Computed values

At the EV93 level, Mn₃Ge (P6₃/mmc, no. 194) (+2.4% uniaxial deformation along [11̄00], cell otherwise fixed) shows a DOS near E_F (about ±0.2 eV) of 0.827 states/eV per atom, a spin polarisation in the vicinity of the Fermi level of -0.54 % and a largest on-site spin moment of 1.709 μ_B. In the lab, unstrained Mn3Ge (hexagonal, P63/mmc) shows an ordered moment of 2 μB (for Mn, neutron diffraction).
At the RPA@r²SCAN level, V₄InC₂As (P6̄m2, no. 187) shows a ΔH_f of -0.50 eV atom⁻¹.
According to SCAN, Pd₂Pt₂Al (I4/mmm, no. 139) has a DOS near E_F (about ±0.2 eV) of 0.911 states/eV per atom.
According to r²SCAN, Mn2CoFe3 (Cmmm) has a net spin moment of 2.68 μB/atom.
At the N12-SX level, LuCuSSe (C2/m) shows a theoretical min. direct gap of 2.020 eV.
At the r²SCAN level, Ta₃Al (P4/mmm, no. 123) shows a volume per atom of 17.4 Å³/atom.
According to HSE06+D3(BJ), C₂₀H₁₆Cl₄Cu₄As₄ (P1̄, no. 2) has a volume per atom of 12.6 Å³/atom.
According to GGA-PBEsol, CsCaSbCl₆ (P312, no. 149) has a wavenumber of the lowest-lying optical phonon at the Brillouin zone centre (negative if imaginary) of 27.93 cm⁻¹, a strong-absorption onset (α = 10 μm⁻¹) of 3.565 eV, a power reflection coefficient at 589 nm of 11.09 %, a n at 589 nm of 1.998, an extinction coefficient at 589 nm of 0.000 and a n at 193 nm of 0.944.
According to WC, LiFeS₂ (I4₁/amd, no. 141) (remark: doubtful: it includes the strain energy of another functional's geometry) has a ΔH_f of -0.67 eV atom⁻¹.
According to HSE03, C₁₀H₈I₂N₂Pt (C2/c, no. 15) has a theoretical VBM–CBM gap of 2.28 eV.
At the r²SCAN+SOC level, Mo₄Ag₃ (Fmmm, no. 69) shows a DOS near E_F (about ±0.2 eV) of 0.729 states/eV per atom.
According to r²SCAN, LuSc₅SiSe₃S₂ (Cm, no. 8) has a volume per atom of 20.0 Å³/atom.
According to HSE, TaNi₇ (P6̄m2, no. 187) (remark: doubtful: a missing or small moment may come from starting with too little spin, or none) has a compression modulus of 223 GPa.
According to r²SCAN+D3(BJ), C₄H₄Cl₂HgN₂O (P2₁/c, no. 14) has a volume per atom of 13.1 Å³/atom. Measurements on C4H4Cl2HgN2O (P21/c) find a volume of 13.60 Å³/atom (295 K, diffraction).
According to r²SCAN, IrPtNi3Al5 (P4mm) (+2.4% biaxial strain in the (001) plane) has a volume per atom of 12.8 Å³/atom.
At the MACE-MPA-0 (machine-learned potential) level, Sr5CaO6 (C2/m) shows a volume per atom of 17.0 Å³/atom.